Calculated properties

MgGa5 (#155) / HISS / volume: 18.4 Å³/atom
RbAcS2 (#194) / SevenNet-0 (machine-learned potential) / volume: 34.0 Å³/atom
TiWCAs (#186) / PET-MAD-S 1.6 (machine-learned potential) / volume: 13.2 Å³/atom
ordered Cd0.2Zn0.8Te (#156), biaxially strained by -2% in the (0001) plane / PET-OMat-S (machine-learned potential) / volume: 30.0 Å³/atom
MgCdTe2 (P-4m2), +2.4% biaxial strain in the (001) plane / PBEsol+D3 / volume: 33.5 Å³/atom
Al2Y (#139) / optB88-vdW / volume: 21.3 Å³/atom
CaTaO3 (#161) / DFT-PBEsol / volume: 12.3 Å³/atom
TiNbGaC (#187) / DFT (LDA) / volume: 13.5 Å³/atom
InAlBP3 (#8) / DFT-PBEsol / volume: 18.4 Å³/atom
LaAg2GeSi (I4mm) / r2SCAN-L / volume: 20.5 Å³/atom
ZrNBr (#166) / rVV10 / volume: 19.2 Å³/atom [experiment: ZrNBr (Pmmn): volume 21.37 Å³/atom (diffraction)]
MgZrRu4 (#216) / OFR2 / volume: 15.8 Å³/atom
SrAuAs (P-6m2) / DFT-PBEsol / volume: 24.3 Å³/atom
TiMo2Cu (#216) / DFT (LDA) / volume: 14.2 Å³/atom
Ba2LaTaO6 (C2/m), -2% biaxial strain in the (001) plane / DFT (LDA) / volume: 15.2 Å³/atom
ScNiAs (#216), biaxially strained by -1% in the (001) plane / PET-OMat-S (machine-learned potential) / volume: 16.3 Å³/atom
C15 TaCr2 / DFT (LDA) / volume: 13.1 Å³/atom [experiment: TaCr2 (P63/mmc): volume 14.11 Å³/atom (diffraction)]
Pb3HgSnS5 (R3m) / DFT-PBEsol / volume: 24.1 Å³/atom
ScCu2GaO4 (#164), biaxially strained by +1.5% in the (0001) plane / PET-OMat-S (machine-learned potential) / volume: 12.5 Å³/atom
Mn3N (#187) / DFT-PBEsol / volume: 8.9 Å³/atom
ordered Al0.25Ga0.75P0.75As0.25 (#160) / DFT (LDA) / volume: 20.5 Å³/atom
NaIO3 (#173) / vdW-DF3-opt2 / volume: 16.0 Å³/atom [experiment: NaIO3 (Pna21): volume 14.94 Å³/atom (diffraction)]
Cu2TeBr6 (#148), uniaxial strain ε = +2.4% along [1-100] / r2SCAN+D3(BJ) / volume: 28.3 Å³/atom
CsRbCaCl4 (#107), biaxially strained by -1.2% in the (001) plane / DFT-r2SCAN / volume: 34.0 Å³/atom